r²SCAN predicts that PtSc6Se5 (C2/m, No. 12) has a cell volume per atom of 21 A^3/atom.
r²SCAN gives RbBa2Bi3O9 (P-3m1, No. 164) a cell volume per atom of 16 A^3/atom.
r²SCAN gives Mg2CrTiN4 (P2/m, No. 10) a cell volume per atom of 9 A^3/atom.
r²SCAN predicts that NdCrOS2 (C2/m, No. 12) has a cell volume per atom of 17 A^3/atom. Experiment gives it a volume of 16.55 Å³/atom (diffraction).
r²SCAN gives Pt4Cu5 (I4/mmm, No. 139) a cell volume per atom of 13 A^3/atom.
r2SCAN+rVV10 predicts that PtSe2Br2 (C2/m) has a cell volume per atom of 25 A^3/atom.
r2SCAN+U+rVV10 predicts that Rb2AgFeBr6 (Fm-3m, No. 225) has a cell volume per atom of 30 A^3/atom.
r2SCAN+U+rVV10 predicts that KSrMnCl6 (C2/c, No. 15) has a cell volume per atom of 29 A^3/atom.
r2SCAN+U predicts that Rb2Cu3CrF12 (C2/m, No. 12) has a cell volume per atom of 15 A^3/atom.
r²SCAN gives Sr3Si8P14 (P2_1/c, No. 14) a cell volume per atom of 22 A^3/atom.
r²SCAN gives EuY2TaO7 (Cmcm, No. 63) a cell volume per atom of 13 A^3/atom.
r2SCAN+rVV10 predicts that C12H12N2O2 (P2_1/c, No. 14) has a cell volume per atom of 8 A^3/atom.